First-principles data

formula & symmetry & system & theory & average volume per atom [Å3/atom] & observed \\
\hline
SrHCl & P4/nmm & - & DFT-LDA & 18 & volume = 19.50 Å³/atom (diffraction) \\
Li$_{2}$K$_{2}$GeSe$_{4}$ & Fddd, no. 70 & - & r2SCAN meta-GGA & 27 & - \\
AlNiAgPt & Pmmm, no. 47 & - & DFT (PBEsol) & 14 & - \\
CsRb3H4 & Pm-3m & +1.5% uniaxial strain along [110] & DFT (PBEsol) & 28 & - \\
SiSn & Imm2 & - & DFT (PBEsol) & 27 & - \\
RuCo3Si8 & R-3m & -1.2% biaxial strain in the (0001) plane & r2SCAN meta-GGA & 13 & - \\
Zr$_{3}$LaSi$_{4}$ & Pm, no. 6 & (001) in-plane biaxial strain of -2.25% & r2SCAN meta-GGA & 19 & - \\
SiGe & Cm & - & DFT (PBEsol) & 21 & - \\
Ni$_{2}$CoSi$_{6}$ & I4/mmm, no. 139 & pressurized to 1.5 GPa & GFN1-xTB (tight binding) & 14 & - \\
cubic lead hafnate & Pm$\bar{3}$m, no. 221 & Pmmm prior to relaxation & DFT-LDA & 14 & PbHfO3 (Pbam): volume = 14.10 Å³/atom (100 K, diffraction) \\
Zn$_{2}$CdMgTe$_{4}$ & Cm, no. 8 & (001) in-plane biaxial strain of +2.25% & DFT (PBE) & 33 & - \\
strontium stannate (SrSnO$_{3}$) & P4/mbm, no. 127 & (001) in-plane biaxial strain of -0.8% & DFT (PBE) & 14 & unstrained SrSnO3 (Pnma): volume = 13.07 Å³/atom (diffraction) \\
palladium disulfide (PdS$_{2}$) & Pbca, no. 61 & (010) in-plane biaxial strain of +0.8% & PBE+D3(BJ) & 18 & unstrained PdS2 (Pbca): volume = 18.99 Å³/atom (diffraction) \\
Co$_{4}$CdMgO$_{6}$ & P3m1, no. 156 & - & CHGNet 0.3.0 (machine-learned potential) & 13 & - \\
Al$_{3}$InP$_{2}$As$_{2}$ & P3m1, no. 156 & - & optB88-vdW & 24 & - \\
RuHfSn$_{2}$O$_{6}$ & Fm$\bar{3}$m, no. 225 & - & DFT (PBEsol) & 13 & - \\